Computed values

PET-OMAD-S (machine-learned potential) gives Al2In2AsSb3 (space group Amm2) a polycrystalline P-wave velocity of 4.051 km/s, a polycrystalline transverse sound velocity of 2.187 km/s and a θD from elastic constants of 233.7 K.

DFT-PBE predicts that a Si dopant on a Sb site (Si_Sb) in a sheet of antimony tritelluride (with 12.5% silicon) (remark: doubtful) has a cell spin magnetic moment of 0.326 μ_B and a maximum site-projected spin moment of 0.031 μ_B.

DFT-PBEsol gives a Pb dopant on an In site (Pb_In) in AuAgIn (space group F-43m) (1-in-8 replacement) an energy of substitution of 0.4 eV.

revPBE gives a neutral Mo-on-W antisite (Mo_W) in WMoS3Se (space group P3m1) (24-atom supercell, referenced to the pure elements) (remark: doubtful: it includes the strain energy of another functional's geometry) a formation energy E_f of -0.3 eV.

DFT-HSE06 predicts that a (11-20) slab of Pb2TeS (space group R-3m) (4.4-Å-thick slab) has an E_vac − E_VBM of 5.2 eV.

DFT-PBEsol predicts that Li7ZnSi4 (space group Cm) (intermediate pair configuration) (remark: doubtful) has a defect pairing energy (negative when pairing is favourable) of 0.083 eV.

PET-OMat-S (machine-learned potential) gives WMo2S6 (space group Cm) (remark: doubtful: it includes the strain energy of another functional's geometry) a ΔEf of -0.8 eV/atom.

SevenNet-l3i5+D3(BJ) (machine-learned potential) predicts that a neutral vacancy on the C sublattice (V_C) (site 2 of 3) in SnSi5C6 (space group P31m) (36-atom supercell, referenced to the pure elements) has a formation energy E_f of 3.4 eV.

DFT-PBEsol gives a S dopant on a Se site (S_Se) (7-fold site) in Na6ZnSe4 (space group P63mc) (1-in-16 replacement) a theoretical largest energy gap near the Fermi level of 1.675 eV and a theoretical energy gap between occupied and unoccupied states of 1.675 eV. As measured, undoped Na6ZnSe4 (P63mc) has a band gap of 3.0 eV (powder, diffuse reflectance).

DFT-PBE gives the (010) surface of HfZrO4 (space group P21/m) (7.2 Å film) an electron affinity χ of 2.3 eV.

DFT (LDA) predicts that a two-dimensional crystal of CdCl2-type manganese dichloride (1 monolayer) (remark: not the ground state) has an E_vac − E_VBM of 6.4 eV.

PET-OMat-S (machine-learned potential) predicts that a two-dimensional crystal of Ge3Sb6Se2STe9 (remark: doubtful: the cell and its end members may not have kept one structure) has a mixing energy relative to isostructural GeSb2SeTe3 and GeSb2STe3 sheets of 1.614 meV per atom.

DFT-PBEsol gives a (10-10) slab of Fe2Ni (space group P-3m1) (7.0-Å-thick slab) an electron work function of 4.8 eV.

DFT-r2SCAN predicts that Hf2SnSiO8 (space group I-4m2) has an atomic volume of 12 Å^3/atom.

DFT-PBE predicts that AlIn3P2Sb2 (space group Cm) has a bulk modulus B of 48 GPa.

DFT-PBEsol gives Mg3As2 (space group Pn-3m) a ΔEf of -0.4 eV/atom. Measurements on Mg3As2 (phase not stated) find a formation enthalpy of -440 kJ/mol (298 K, Knudsen effusion mass spectrometry).

PET-MAD-S 1.6 (machine-learned potential) predicts that Ga2Al2Sb3As (space group Fmm2) has an atomic volume of 28 Å^3/atom.

DFT-PBE predicts that Fe5Ni2 (space group C2/m) (remark: doubtful: it includes the strain energy of another functional's geometry) has a ΔEf of 0.1 eV/atom.

DFT-PBE predicts that a (110) slab of LaIr2As2 (space group P4/nmm) (8.7-Å-thick slab) has an avg. NN distance rNN of 2.592 Å, a separation of the film's two opposite outermost atomic planes of 7.052 Å and a shortest interatomic distance of 2.433 Å.

DFT-r2SCAN predicts that a (100) slab of YTiGe (space group P4/nmm) (10.0-Å-thick slab) (remark: doubtful: it includes the strain energy of another functional's geometry) has a surface energy σ of 1.7 J/m^2.

DFT-PBE predicts that a (001) slab of ruthenium metal (≈10 Å thick, Ru → Cu substitution at the outermost Ru sites) has an avg. NN distance rNN of 2.627 Å, a thickness between the outermost atoms of 7.342 Å and a distance from a substituent to the closest unsubstituted atom of the slab of 2.616 Å.

DFT-PBE predicts that a (110) slab of LiBiI4 (space group Imma) (12.5-Å-thick slab) has a surface energy σ of 0.1 J/m^2.

DFT-PBE predicts that a (11-20) slab of ScHgGaO4 (space group R3m) (5.0-Å-thick slab) has a theoretical band-gap energy of 2.5 eV.

PBE+D3(BJ) gives a sheet of InS (space group P-6m2) (2 layers) an energy of cleavage of 0.3 J/m^2.